Simulation summary

TaS2, sheet by PBE (remark: without LO-TO splitting) => ω_max(Γ) 385 1/cm
InGaNSb (space group P222_1) by PBE (remark: without LO-TO splitting) => ω_max(Γ) 458 1/cm
BaAl4 (space group I4/mmm), +4.5% biaxial strain in the (001) plane by PBE+D3 (remark: without LO-TO splitting) => ω_max(Γ) 305 1/cm
Ba2SrPbO (space group P4/mmm), (001) in-plane biaxial strain of +1.2% by PET-MAD-S 1.6 (machine-learned potential) (remark: without LO-TO splitting) => ω_max(Γ) 200 1/cm
Hg4CdSeTe4 (space group I-4) by SevenNet-l3i5 (machine-learned potential) (remark: without LO-TO splitting) => ω_max(Γ) 145 1/cm
orthorhombic tridymite (SiO2) (space group C222_1), uniaxial strain ε = +0.8% along [100] by PBE (remark: without LO-TO splitting) => ω_max(Γ) 1215 1/cm [measured: unstrained SiO2 (rutile (stishovite), P42/mnm): highest zone-centre phonon 967 cm⁻¹ (Raman scattering)]
NbRe2 (space group P-3m1) by MACE-MPA-0 (machine-learned potential) (remark: without LO-TO splitting) => ω_max(Γ) 147 1/cm
ordered AlSe0.5S0.5, sheet by PBE (remark: without LO-TO splitting) => ω_max(Γ) 478 1/cm
NaTl-type LiAl, (111) in-plane biaxial strain of -1% by MACE-MPA-0 (machine-learned potential) (remark: without LO-TO splitting) => ω_max(Γ) 366 1/cm
PtIrGeSi (space group P4mm) by PET-OMat-S (machine-learned potential) (remark: without LO-TO splitting) => ω_max(Γ) 327 1/cm
InGa2As3 (space group P3m1) by GFN1-xTB (tight binding) (remark: without LO-TO splitting) => ω_max(Γ) 246 1/cm
Ge6TeS2Se3 (space group Cm) by PET-OMAD-S (machine-learned potential) (remark: without LO-TO splitting) => ω_max(Γ) 273 1/cm
HfMo5N6 (space group P-31m) by MACE-MPA-0 (machine-learned potential) (remark: without LO-TO splitting) => ω_max(Γ) 623 1/cm
ScHO2 (space group Cmc2_1) by r2SCAN+D3(BJ) (remark: without LO-TO splitting) => ω_max(Γ) 3215 1/cm
WNi2Al (space group Fm-3m), at 8 GPa by PBEsol (remark: without LO-TO splitting) => ω_max(Γ) 330 1/cm
Pb2HfZrO6 (space group I4mm) by SevenNet-0 (machine-learned potential) (remark: without LO-TO splitting) => ω_max(Γ) 780 1/cm
δ-NbN by MACE-MPA-0 (machine-learned potential) (remark: without LO-TO splitting) => ω_max(Γ) 363 1/cm
Lu2ScInN4 (space group R3m) by PET-MAD-S 1.6+D3(BJ) (machine-learned potential) (remark: without LO-TO splitting) => ω_max(Γ) 637 1/cm
NiSi (space group Pmmn), uniaxial strain ε = -1.2% along [010] by MACE-MPA-0 (machine-learned potential) (remark: doubtful: it relaxed to a cell whose proportions differ from the given one's by over 8%; without LO-TO splitting) => ω_max(Γ) 345 1/cm [measured: NiSi (Pnma): highest zone-centre phonon 398 cm⁻¹ (film, Raman scattering at room temperature)]
wurtzite InAs (space group P63mc) by revPBE (remark: without LO-TO splitting) => ω_max(Γ) 206 1/cm [measured: InAs (P63mc): highest zone-centre phonon 217.2 cm⁻¹ (nanostructure, 78 K, Raman scattering)]
β-TiPt by SevenNet-l3i5 (machine-learned potential) (remark: without LO-TO splitting) => ω_max(Γ) 51 1/cm
Cs2FI (space group R-3m), at 3 GPa by PBE (remark: without LO-TO splitting) => ω_max(Γ) 161 1/cm
B2 RuAl (space group Pm-3m), +1% biaxial strain in the (111) plane, other dimensions held by PBE (remark: without LO-TO splitting) => ω_max(Γ) 307 1/cm
Ti2InC MAX phase, at 12 GPa by PBEsol (remark: without LO-TO splitting) => ω_max(Γ) 699 1/cm